Calculated properties

Within HSE06-D3(BJ)//r2SCAN+rVV10, the reaction Hf* + F* + CH4(g) → Hf(CH3)* + HF(g) at a top Hf atom (originally bonded to 6 F) on HfF<sub>4</sub> (-111) surface (lateral cell area of 1.78 nm²) (remark: not checked against measurements) is found to have a reaction energy for uptake of the ligand of 2.27 eV.
Na migration by the vacancy mechanism in ScAl in Pm-3m (on Sc's site, paired with a vacancy of Sc) was studied in optB86b-vdW on r2SCAN geometries (remark: not checked against measurements), where its impurity–vacancy binding energy (positive if attractive) equals 0.01 eV.
CCN* on Pt(111) was studied in rev-vdW-DF2 (remark: this method missed its lab check), where its E<sub>form</sub> (ref. CH<sub>4</sub>(g), NH<sub>3</sub>(g), H<sub>2</sub>(g)) equals 3.83 eV.
Within LAK with a full core hole on r2SCAN geometries, an O atom (neighbours Ga at 1.80 Å (which has 4 O), Zn at 1.91 Å (2 O), In at 2.12 Å (5 O); 3.22 Å from the defect) at an O vacancy (charge 0; the missing O was bonded to 2 In, 1 Ga and 1 Zn; nearest metals Ga at 1.6 Å, Zn at 1.7 Å, In at 2.5 Å, In at 3.2 Å and Ga at 3.8 Å) in underdense amorphous InGaZnO<sub>4</sub> of density 5.24 g/cm³ (1 eV broadening, energies calibrated against the measured ZnO peak) (remark: not checked against measurements; a learned potential made the glass) is found to have a maximum cross-section σ<sub>max</sub> of the 1st of 3 O K-edge absorption peaks of 0.99 Mb, a cross section at the 2nd of 3 maxima in the O K-edge NEXAFS of 0.68 Mb and a σ<sub>peak</sub> (O K-edge XAS, peak 3 of 3) of 0.51 Mb.
The (4-1-30) surface of Co in P63/mmc (unreconstructed, terrace ending in a close pair of planes, vicinal to (10-10), lowest-energy edge termination in PBEsol, whose least coordinated atom is Co with 7 neighbours) was studied in r2SCAN+rVV10 on rescaled PBEsol geometries (remark: not checked against measurements), where its work function equals 4.65 eV. Measurements on Co (hcp, P63/mmc) find a work function of 4.92 eV (He I UPS).
a shorted capacitor of tetragonal (P4mm) PbZr0.5Ti0.5O3 (001) between TiC(001) electrodes (17 cation planes thick, ending in (Zr,Ti)O2, ordered alloy, rock-salt TiC strained to fit the film, abrupt single-domain model, planes counted from the interface that the polarization points away from) was studied in r2SCAN+rVV10 (remark: not checked against measurements; the electrode is strained by up to 7.7%), where its out-of-plane polar displacement of cations relative to anions in cation layer 7 equals 0.32 Å, its out-of-plane polar displacement of cations relative to anions in cation layer 8 equals 0.42 Å, its out-of-plane polar displacement of cations relative to anions in cation layer 9 equals 0.32 Å, its out-of-plane polar displacement of cations relative to anions in cation layer 10 equals 0.42 Å, its out-of-plane polar displacement of cations relative to anions in cation layer 11 equals 0.32 Å and its out-of-plane polar displacement of cations relative to anions in cation layer 12 equals 0.42 Å.
gaseous MnCl (name: manganese monochloride) was studied in binary-encounter-Bethe (BEB) theory on G0W0 levels//ωB97X-D3(BJ) (remark: not checked against measurements), where its peak electron-impact TICS equals 7.56 Å² and its electron energy at which the ionization cross section peaks equals 68 eV.
The reaction O-H* + O-AlMe(OiPr)* → (O)2Al(OiPr)* + CH4 (later ligand exchange; following O-H* + AlMe2(OiPr) → O-AlMe(OiPr)* + CH4; the grafted Al is bonded to one O and one OH of the surface) on OH-terminated amorphous Ta<sub>2</sub>O<sub>5</sub> (4.7 OH/nm²) (1.27 nm² slab cell) was studied in transition-state theory on RPBE//r2SCAN+rVV10 (remark: r2SCAN+rVV10 missed its lab check on barriers; may be largely strain; one patch of a glass that a learned potential made), where its log10 k (k in s⁻¹) at 100 °C equals 0.8, its log10 k (k in s⁻¹) at 200 °C equals 3.2, its log10 k (k in s⁻¹) at 300 °C equals 4.8 and its log10 k (k in s⁻¹) at 400 °C equals 5.9.